First-principles data

formula  symmetry  experimental value  theory  result
BaPdSb  P-6m2  -  PET-OMat-S (machine-learned potential)  V/N 30.6 A^3/atom
cubic zirconia  Fm3̄m  ZrO2 (monoclinic, P21/c): smallest direct gap 5.3 eV (electron energy loss spectroscopy)  PBEsol  calculated minimum direct band gap 3.752 eV